{"compound": "CaSeO3", "space_group": "P41, No. 76", "method": "HSE", "calculated band gap [eV]": 5.5}
{"compound": "lithium indium selenide LiInSe2", "space_group": "Ibam, No. 72", "method": "HSE", "calculated band gap [eV]": 2.5, "measured": "LiInSe2 (Pna21): band gap 2.83 eV (300 K, UV-vis-NIR transmission)"}
{"compound": "RhTe6Br3", "space_group": "R-3c, No. 167", "method": "HSE", "calculated band gap [eV]": 1.7}
{"compound": "Fe2BaO3Se", "space_group": "P-31m, No. 162", "method": "GGA-PBE", "calculated band gap [eV]": 0.8}
{"compound": "strontium gallium tantalum oxide SrGaTaO5", "space_group": "C2/c, No. 15", "method": "r²SCAN", "calculated band gap [eV]": 4.2}
{"compound": "AgHgSCl", "space_group": "P2/m", "method": "HSE", "calculated band gap [eV]": 2.3}
{"compound": "Li8Sb2O9", "space_group": "P-1, No. 2", "method": "HSE", "calculated band gap [eV]": 4.3}
{"compound": "lutetium aluminum oxide Lu3AlO6", "space_group": "R3, No. 146", "method": "DD-r²SCANH with spin-orbit coupling", "calculated band gap [eV]": 7.3}